First-principles data

compound  space group  system  lab value  theory  remark  result
Li<sub>5</sub>Rb<sub>3</sub>GeO<sub>6</sub>  Cccm  -  -  HSE06  -  theoretical least direct gap 4.38 eV
Si: the Si(001) surface with 1 As, 2 B and 2 H added, structure ba2686  -  -  -  Ours   (PBEsol)  -  energy from the start -2.80 eV
GaP doped to 10^18.1 cm⁻³ with beryllium, grown at 480 °C in 10^−3.5 bar of hydrogen with the anion chemical potential a fraction 0.8 of the way from the anion-poor to the anion-rich limit, and subsequently annealed at 350 °C  -  -  -  VASP (PBEsol)  an upper limit  log10 of the compensating charge per cm³ 12
NaF  P63/mmc  -  -  r2SCAN  -  Debye mean of the sound speeds 3.74 km/s; highest sound speed in any direction 6.64 km/s; lowest sound speed in any direction 3.20 km/s; acoustic impedance of a polycrystal 16.7 MRayl; least lattice thermal conductivity at 300 K by Cahill's model 1.13 W/(m K)
zirconium vanadium arsenide Zr<sub>3</sub>V<sub>2</sub>As<sub>3</sub>  P4/nmm  (001) surface  -  r²SCAN+rVV10  -  work function 4.56 eV
B2 SrTe  -  -  SrTe (Fm-3m): smallest direct gap 3.6 eV (optical spectroscopy)  HSE06  -  theoretical least direct gap 1.06 eV
Cs3W2Mo4As6  I4/mmm  -  -  r2SCAN  -  formation energy -0.34 eV per atom
Li3AgO2  Ibam  -  -  r2SCAN  -  volume 10.4 Å³ per atom
lanthanum indium boride La<sub>3</sub>InB  Pm-3m  (221) surface  -  PBE  -  surface energy 0.74 J/m²
thorium ruthenium phosphide ThRu<sub>6</sub>P<sub>4</sub>  P-6m2  (20-21) surface  -  PET-MAD (on structures that it relaxed, not DFT)  -  barrier to splitting gaseous N2 by a learned potential, which relaxed the structures 0.20 eV; barrier to splitting adsorbed N2 by a learned potential, which relaxed the structures 1.34 eV
anatase-type SnO<sub>2</sub>  -  -  SnO2 (rutile, P42/mnm): formation enthalpy -138.8 kcal/mol  r2SCAN  -  formation energy -1.78 eV per atom
Au on GaP(110)  -  -  -  PBEsol  -  work of separation 1.89 J/m²; pinning slope S 0.083
ZnSe doped to 10^17.7 cm⁻³ with lithium and grown at 650 °C with the anion chemical potential a fraction 1 of the way from the anion-poor to the anion-rich limit  -  -  -  VASP (PBEsol)  -  log10 of the holes per cm³ 17.53; log10 of the compensating charge per cm³ 13.54; supersaturation -0.714 eV
Ga<sub>20</sub>In<sub>16</sub>N<sub>36</sub>:Hg (thickness 1000 nm, background doping 3e16 cm⁻³)  -  -  -  VASP (HSE06 on PBE+U geometries)  -  open-circuit voltage 1.41 V
Ba-Ni-Sn compound BaNiSn<sub>3</sub>  I4mm  (112) surface, spin polarization neglected  -  PBE  -  surface energy 0.57 J/m²
Hf2Ni3Ge4  Cmce  -  -  r2SCAN  -  formation energy -0.51 eV per atom
Ba<sub>2</sub>CaO<sub>6</sub>  C2/m  -  -  HSE06  -  theoretical least direct gap 3.98 eV
Pt2CuGa  P4/mmm  (100) surface  -  r2SCAN  -  work function 4.70 eV
Br|Si1Ge4Si1|Br at +2% strain with 20×10¹² electrons per cm²  -  -  -  VASP (PBE, rigid bands)  -  Stark shift of the gap -53 meV; gate voltage 1.39 V; capacitance-equivalent thickness 1.59 nm
ZnBaOS  Cmcm  -  -  r2SCAN  -  binding energy of a hydrogen-like donor 41.20 meV; orbital radius of a hydrogen-like donor 11.5 Å; static permittivity that screens a point charge 15.1
K2ZrO3  Cmcm  -  K2ZrO3 (Pnma): density 3.3 g/cm³ (single crystal, X-ray density, X-ray diffraction)  r²SCAN+rVV10  -  density 3.41 g/cm³; cohesive energy 5.45 eV/atom
nickel copper germanide Ni<sub>5</sub>CuGe<sub>2</sub>  P4/mmm  -  -  r2SCAN  -  theoretical band gap 0.00 eV
dysprosium manganese silicide DyMnSi  Pnma  -  -  r2SCAN  -  density 7.17 g/cm³; states at Fermi level 0.73 per eV per atom
B2 PdMg  -  (110) surface  -  PBE  -  surface energy 1.06 J/m²